Simulation summary

CsCl-type LiPb, -1.2% [110] uniaxial strain; PBE; N(E) within ~0.2 eV of EF 0.340 states/eV per atom; ⟨vF⟩ 13.92 10⁵ m/s
AgH2N [No. 138]; PBE+D3(BJ); lowest zone-center optical phonon frequency (negative if imaginary) -187.4 cm^-1
TiTaSi2 [No. 25]; PBEsol; volume per atom 14.9 Å³/atom
Hf8O13 [No. 148], same cell size and shape as Ti8O13; r2SCAN; calculated minimum vertical band gap 0.395 eV
InAl2AsBi2 [No. 8]; PBEsol (remark: without LO-TO splitting); top zone-centre optical mode 329 cm^-1
GaBP2 [No. 156], +1.6% isotropic strain within the (0001) plane; PBEsol; average electron effective mass 0.33 mₑ
ordered In0.5Ga0.5P [No. 156], -0.8% isotropic strain within the (0001) plane; GW (G₀W₀@LDA); calculated electronic band gap 1.11 eV [measured: unstrained In0.5Ga0.5P (alloy, F-43m): band gap 1.9 eV (295 K)]
RhCu2Al6 [No. 12], under 5 GPa; PBEsol (remark: doubtful); N(E) within ~0.2 eV of EF 0.285 states/eV per atom
HfTiSe3Te [P21/m]; SevenNet-0 (machine-learned potential) (remark: doubtful: it includes the strain energy of another functional's geometry); formation energy -1.09 eV atom⁻¹
CSi7 [No. 38], +2.4% isotropic strain within the (100) plane; LDA; volume per atom 17.4 Å³/atom
1T-HfSe2, +1.5% isotropic strain within the (0001) plane; rev-vdW-DF2 (remark: without LO-TO splitting); top zone-centre optical mode 209 cm^-1
AuPdNi2 [No. 119]; PBEsol; magnetic moment per atom 0.35 Bohr magnetons per atom